Simulation summary

Formula; Symmetry; System; Functional; Result; observed
ZnAl2Te4; I-4; temperature: 300; DFT-HSE06; HSE06 lattice thermal conductivity κ_lat in the c direction at 300 K from the phonon Boltzmann equation 6.34 W/m·K; -
ZnCd2MgSe4; I-4, #82; temperature: 300; DFT-HSE06; HSE06 lattice thermal conductivity κ_lat in the c direction at 300 K from the phonon Boltzmann equation 5.67 W/m·K; -
zinc-blende CdTe; F-43m; temperature: 300; DFT-HSE06; HSE06 lattice thermal conductivity κ_lat in the c direction at 300 K from the phonon Boltzmann equation 6.84 W/m·K; thermal conductivity 0.06 W/(cm K) (300 K)
SnCdCu2Te2S2; C2, #5; temperature: 300; DFT-HSE06; HSE06 lattice thermal conductivity κ_lat in the c direction at 300 K from the phonon Boltzmann equation 4.02 W/m·K; -
GaMg2PN4; Pmn21, #31; temperature: 300; DFT-HSE06; HSE06 lattice thermal conductivity κ_lat in the c direction at 300 K from the phonon Boltzmann equation 51.74 W/m·K; -
CdMg2Se3; Cmc21, #36; temperature: 300; DFT-HSE06; HSE06 lattice thermal conductivity κ_lat in the c direction at 300 K from the phonon Boltzmann equation 7.18 W/m·K; -
Nb3KO8; P21/c, #14; temperature: 300; DFT-HSE06; HSE06 lattice thermal conductivity κ_lat in the c direction at 300 K from the phonon Boltzmann equation 1.40 W/m·K; -
CaSeO3; R-3, #148; temperature: 300; DFT-HSE06; HSE06 lattice thermal conductivity κ_lat in the c direction at 300 K from the phonon Boltzmann equation 2.64 W/m·K; -
Ga2Mg2SrN4; P4/m, #83; temperature: 300; DFT-HSE06; "HSE06 lattice thermal conductivity κ_lat in the c direction at 300 K from the phonon Boltzmann equation 12.86 W/m·K; κL enhancement of the isotopically pure crystal over natural abundance at 300 K in HSE06 2.04 %"; -
half-Heusler TiPtSn; F-43m; temperature: 300; DFT-HSE06; HSE06 lattice thermal conductivity κ_lat in the c direction at 300 K from the phonon Boltzmann equation 19.94 W/m·K; -
AlInZnTe4; I-4, #82; temperature: 300; DFT-HSE06; HSE06 lattice thermal conductivity κ_lat in the c direction at 300 K from the phonon Boltzmann equation 5.51 W/m·K; -
GaCu2BSe4; I-4, #82; temperature: 300; DFT-HSE06; HSE06 lattice thermal conductivity κ_lat in the c direction at 300 K from the phonon Boltzmann equation 5.13 W/m·K; -
grossite Al4CaO7; -; temperature: 300; DFT-HSE06; HSE06 lattice thermal conductivity κ_lat in the c direction at 300 K from the phonon Boltzmann equation 11.83 W/m·K; -
GaCdAgTe3; Cc, #9; temperature: 300; DFT-HSE06; "HSE06 lattice thermal conductivity κ_lat in the c direction at 300 K from the phonon Boltzmann equation 2.08 W/m·K; κL enhancement of the isotopically pure crystal over natural abundance at 300 K in HSE06 0.39 %"; -
ZnMg2Te3; Cmc21, #36; temperature: 300, grain: 20; DFT-HSE06; HSE06 lattice thermal conductivity κ_lat in the c direction at 300 K from the phonon Boltzmann equation 10.65 W/m·K; -
half-Heusler NiLuSb; F-43m, #216; temperature: 300; DFT-HSE06; HSE06 lattice thermal conductivity κ_lat in the c direction at 300 K from the phonon Boltzmann equation 10.84 W/m·K; thermal conductivity 5.9 W/(m K) (polycrystal, 300 K, less the electrons' part, laser flash)